{"compound": "PdCu3", "space_group": "P63/mmc", "observed": "PdCu3 (P4/mmm): volume 12.50 Å³/atom (diffraction)", "method": "EAM (force field)", "mean atomic volume [Å³/atom]": 13}